bismuthinite (Bi2S3) (Pnma), +2.4% shear strain between [010] and [100] | r2SCAN+D3(BJ) | wavenumber of the lowest-lying optical phonon at the Brillouin zone centre (negative if imaginary) 18.69 cm-1
SrO3 (Aea2, orthorhombic), +1.5% shear strain between [100] and [010] | PBEsol | wavenumber of the lowest-lying optical phonon at the Brillouin zone centre (negative if imaginary) 58.23 cm-1 | average high-frequency dielectric constant 3.104 | directionally averaged long-wavelength refractive index 1.762
AgPCO (P21/m, monoclinic) | HSE06+D3 | wavenumber of the lowest-lying optical phonon at the Brillouin zone centre (negative if imaginary) 24.81 cm-1
Zr2VIn (P4/mmm, tetragonal) | PBEsol | wavenumber of the lowest-lying optical phonon at the Brillouin zone centre (negative if imaginary) 130.7 cm-1
Cs2K2OAt2 (I4/mmm, tetragonal) | SG4 | wavenumber of the lowest-lying optical phonon at the Brillouin zone centre (negative if imaginary) 27.06 cm-1
YAl (Cmcm) | MACE-MPA-0 (machine-learned potential) | wavenumber of the lowest-lying optical phonon at the Brillouin zone centre (negative if imaginary) 109.4 cm-1
V4InAlC2 (P-6m2, hexagonal) | MACE-MPA-0 (machine-learned potential) | wavenumber of the lowest-lying optical phonon at the Brillouin zone centre (negative if imaginary) 71.95 cm-1
LaTlSe2 (R-3m, rhombohedral), on the lattice of SmTlSe2 | SevenNet-l3i5 (machine-learned potential) | wavenumber of the lowest-lying optical phonon at the Brillouin zone centre (negative if imaginary) 44.02 cm-1
VFeSb (F-43m), at 2.5 GPa | LDA | wavenumber of the lowest-lying optical phonon at the Brillouin zone centre (negative if imaginary) 234.1 cm-1
InAl3AsSb3 (Cm, monoclinic), at 2 GPa | r²SCAN | wavenumber of the lowest-lying optical phonon at the Brillouin zone centre (negative if imaginary) 38.98 cm-1
CuAgB2S4 (I-4, tetragonal), +2.4% biaxial strain in the (100) plane | r²SCAN | wavenumber of the lowest-lying optical phonon at the Brillouin zone centre (negative if imaginary) 63.73 cm-1
La2Pd2PAsO2 (P4mm, tetragonal) | r²SCAN | wavenumber of the lowest-lying optical phonon at the Brillouin zone centre (negative if imaginary) 58.52 cm-1
LaAlSi (I41md) | MACE-MPA-0 (machine-learned potential) | wavenumber of the lowest-lying optical phonon at the Brillouin zone centre (negative if imaginary) 96.88 cm-1
Nb2PtPd3 (Pmm2, orthorhombic) | PBEsol | wavenumber of the lowest-lying optical phonon at the Brillouin zone centre (negative if imaginary) 77.58 cm-1 | electron-phonon coupling constant λ 0.368 | electron mean free path at 300 K 7.991 nm
AgAuSn2 (P4/mmm, tetragonal) | WC | wavenumber of the lowest-lying optical phonon at the Brillouin zone centre (negative if imaginary) 47.76 cm-1
ordered Nb0.5Ta0.5Mo2 (Cmmm, orthorhombic), +3% shear strain between [100] and [001] | r²SCAN | wavenumber of the lowest-lying optical phonon at the Brillouin zone centre (negative if imaginary) 159.4 cm-1
CaAgP (P63/mmc, hexagonal) | PBEsol | wavenumber of the lowest-lying optical phonon at the Brillouin zone centre (negative if imaginary) 28.54 cm-1
Ga4P2AsSb (P3m1, trigonal), +2% uniaxial strain along [1-100], other dimensions held | PET-OMat-S (machine-learned potential) | wavenumber of the lowest-lying optical phonon at the Brillouin zone centre (negative if imaginary) 39.25 cm-1
LiSr2AuO4 (P4/mmm, tetragonal) | optB86b-vdW | wavenumber of the lowest-lying optical phonon at the Brillouin zone centre (negative if imaginary) 104.3 cm-1
PbBr3 (C2/m), +2.25% shear strain between [100] and [010] | rVV10 | wavenumber of the lowest-lying optical phonon at the Brillouin zone centre (negative if imaginary) 25.78 cm-1
PtMo2S3Se3 (P3m1, trigonal) | rVV10 | wavenumber of the lowest-lying optical phonon at the Brillouin zone centre (negative if imaginary) 24.04 cm-1
Ca3CoC4 (C2/m, monoclinic), -0.5% biaxial strain in the (100) plane | r²SCAN | wavenumber of the lowest-lying optical phonon at the Brillouin zone centre (negative if imaginary) 87.24 cm-1
W2CSi (Pmm2, orthorhombic) | PET-MAD-S 1.6 (machine-learned potential) | wavenumber of the lowest-lying optical phonon at the Brillouin zone centre (negative if imaginary) 127.6 cm-1
BaSe3 (barium triselenide) (P-421m, tetragonal) | r²SCAN | wavenumber of the lowest-lying optical phonon at the Brillouin zone centre (negative if imaginary) 57.67 cm-1 | average lattice thermal conductivity at 300 K 1.024 W/(m K) | lattice contribution to the thermal conductivity normal to the c axis at 300 K 1.052 W/(m K) | κph ∥ c at 300 K 0.968 W/(m K) | average lattice thermal conductivity of the isotopically pure crystal at 300 K 1.029 W/(m K) [experimental value: thermal conductivity = 1.07 W/(m K) (polycrystal, 295 K, total thermal conductivity of a semiconductor)]